Crystal & Symmetry & System & Method & Remark & Result & experimental value \\
\hline
TaN & P-62m & - & phonons alone in r2SCAN, at 300 K & - & electron mean free path λ at room temperature (r2SCAN) 33.6 nm & - \\
KBSe2 & C2/c, #15 & - & r2SCAN+rVV10 & - & theoretical density 3.51 g/cm^3; formation energy with respect to competing phases 42 meV per atom; atomisation energy per atom 3.87 eV atom⁻¹ & - \\
Na4In2H & Cmmm & - & r2SCAN+rVV10 & - & maximum on-site magnetic moment 0.08 Bohr magnetons; μ0M 0.00 T; magnitude of the spin polarization at the Fermi level 0.0 %; E(lowest non-FM order) − E(FM) -16 meV per magnetic atom & - \\
NiSeS & Pmn21, #31 & - & DFT-r2SCAN & - & V/N 17.1 A^3/atom & - \\
Ga2Sb2Te5 & R3m & - & r2SCAN+rVV10 & - & E_form -0.25 eV atom⁻¹ & - \\
AlTaO4 & C2/m & - & DFT-r2SCAN & - & theoretical density 6.41 g/cm^3; formation energy with respect to competing phases 7 meV per atom; atomisation energy per atom 7.02 eV atom⁻¹ & AlTaO4 (alumotantite, Pbcn): density = 7.47 g/cm³ \\
fergusonite LaNbO4 & C2/c & start: r²SCAN & GW (G₀W₀@r2SCAN) & - & computed energy gap 5.83 eV & optical gap = 4.35 eV (from a fit that allows for excitons, at an unstated temperature, by diffuse reflectance, on a powder) \\
Na2Ti2OTe2 & I4/mmm & - & r2SCAN+rVV10 & - & E_form -1.43 eV atom⁻¹ & - \\
Li2CdBr4 & I-42m, #121 & - & r2SCAN+rVV10 & without LO-TO splitting & ω_max(Γ) 340 cm^-1 & - \\
Rb2ZrSe3 & Cmcm & - & r2SCAN+rVV10 & - & V/N 33.9 A^3/atom & - \\
La3CuGeS7 & P63, #173 & - & DFT-r2SCAN & - & theoretical density 4.69 g/cm^3; formation energy with respect to competing phases -59 meV per atom; atomisation energy per atom 5.16 eV atom⁻¹ & - \\
AgZnVO4 & I-4, #82 & - & r2SCAN, static, by perturbation theory & - & static powder d_eff 6.81 pm/V; largest static nonlinear optical coefficient d for parallel polarisations 9.30 pm/V & - \\